DFT results

compound, symmetry, system, method, result, expt.
Mg₄Sb₂Te, "I4̄2d, tetragonal", -, HSE06, calculated least direct gap 0.48 eV; calculated band gap with spin-orbit coupling 0.36 eV, -
In₂GeTe, "P4̄m2, tetragonal", -, r²SCAN+rVV10, calculated least direct gap 0.23 eV, -
post-titanite CaGe₂O₅, -, -, HSE06, calculated least direct gap 4.89 eV; calculated band gap with spin-orbit coupling 4.89 eV; density 5.07 g/cm³; energy above competing phases 5 meV/atom, CaGe2O5 (phase not stated): density 4.86 g/cm³
hafnium vanadium oxide (HfVO₄), "P2/c, monoclinic", -, HSE06, calculated least direct gap 2.94 eV; calculated band gap with spin-orbit coupling 2.78 eV, -
Al2Te4O11, P21, no spin, r²SCANh, calculated least direct gap 4.07 eV; density 5.08 g/cm³, -
CdCu₂SiSe₃S, "Cm, monoclinic", -, HSE06, calculated least direct gap 1.68 eV; calculated band gap with spin-orbit coupling 1.63 eV, -
barium zirconium molybdenum fluoride (Ba₂Zr₃MoF₂₀), "P1, triclinic", -, HSE06, calculated least direct gap 3.67 eV, -
NaO₄, "P2/m, monoclinic", -, HSE06, calculated least direct gap 1.57 eV; density 1.75 g/cm³; energy above competing phases 46 meV/atom, -
orthorhombic BaSi₂, -, -, HSE06, calculated least direct gap 1.41 eV, "BaSi2 (Pnma): smallest direct gap 1.39 eV (film, 500 nm, 295 K, direct absorption edge from photocurrent spectrum)"
SnTl₂SeS₂, "C2/m, monoclinic", -, r2SCAN, calculated least direct gap 0.98 eV, -
In₃AsSe₃, "Pmm2, orthorhombic", -, HSE06, calculated least direct gap 1.01 eV; calculated band gap with spin-orbit coupling 0.99 eV, -
barium indium iodide (Ba₅In₂I₂), "Cmce, orthorhombic", -, HSE06, calculated least direct gap 0.19 eV; calculated band gap with spin-orbit coupling 0.17 eV, -
Zn₅SeS₄, "I4̄, tetragonal", -, r2SCAN, calculated least direct gap 2.51 eV, -
Gd3NCl6, P-1, -, HSE06, calculated least direct gap 4.98 eV, -
chalcopyrite ZnSnAs2, I-42d, -, r²SCANh, calculated least direct gap 0.81 eV; density 5.51 g/cm³, "band gap 0.73 eV (chalcopyrite, 300 K), density 5.53 g/cm³ (298 K, pycnometry)"
strontium magnesium gallium nitride (SrMg₂Ga₂N₄), "Cm, monoclinic", -, HSE06, calculated least direct gap 3.01 eV; density 4.78 g/cm³; energy above competing phases -24 meV/atom, "SrMg2Ga2N4 (tetragonal, I4/m): density 4.77 g/cm³ (173 K, calculated from X-ray cell)"
VAgAs₂Se₆, "P1, triclinic", -, HSE06, calculated least direct gap 1.57 eV, -
bismuth aluminum chromium oxide (Bi₄Al₇CrO₁₈), "P2, monoclinic", -, HSE06, calculated least direct gap 3.65 eV, -
gallium vanadium oxide (GaVO₄), "I4̄, tetragonal", -, HSE06, calculated least direct gap 5.25 eV; calculated band gap with spin-orbit coupling 4.98 eV, -
MgTeO₄, "Cmcm, orthorhombic", -, HSE06, calculated least direct gap 3.60 eV, -
CdS, P63mc, -, HSE06, calculated least direct gap 2.16 eV, "CdS (cubic, F-43m): band gap 2.41 eV"
BaSi4O9, P321, -, HSE06, calculated least direct gap 6.45 eV; calculated band gap with spin-orbit coupling 6.45 eV, -
chalcopyrite MgGeAs₂, -, -, HSEsol, calculated least direct gap 1.58 eV; calculated band gap with spin-orbit coupling 1.51 eV; density 4.24 g/cm³; energy above competing phases 12 meV/atom, -
Zn₂AgBO₄, "I4̄2m, tetragonal", -, HSE06, calculated least direct gap 3.15 eV; calculated band gap with spin-orbit coupling 2.13 eV, -
barium lanthanum bismuth oxide (Ba₂LaBiO₆), "C2/m, monoclinic", -, HSE06, calculated least direct gap 3.71 eV, "optical gap 1.77 eV (monoclinic double perovskite, powder, diffuse reflectance)"
SrTiSi2O7, Cmcm, -, HSE06, calculated least direct gap 5.84 eV, -
CdInBr3, Pnma, -, HSE06, calculated least direct gap 3.07 eV; calculated band gap with spin-orbit coupling 2.83 eV, -
Hg3SiS2F6, P-3m1, -, HSE06, calculated least direct gap 4.80 eV; calculated band gap with spin-orbit coupling 4.42 eV, -
LaBi3Se6, P21/m, -, HSE06, calculated least direct gap 1.58 eV, -
zinc gallium sulfide (Zn₂Ga₂S₅), "R3m, rhombohedral", -, HSE06, calculated least direct gap 0.50 eV, -
cesium cadmium telluride (Cs₂CdTe₂), "Ibam, orthorhombic", -, r²SCANh, calculated least direct gap 2.96 eV; density 4.55 g/cm³; energy above competing phases -46 meV/atom, -
FeK₂C₄O₄, "Fddd, orthorhombic", -, HSE06, calculated least direct gap 4.69 eV, -